DFT results

In experiments on unstrained SiO2 (P3121), the volume is 12.58 Å³/atom (diffraction). SiO2 (P3121, no. 152) (+3.6% biaxial strain parallel to (0001)) was studied in non-SCC DFTB (tight binding) (remark: doubtful), where its volume equals 13.2 Å³/atom.
Within PET-MAD-S 1.6 (machine-learned potential), ordered Zn0.25Cd0.75S (Amm2, no. 38) (Imm2 ordering) is found to have a volume of 23.8 Å³/atom.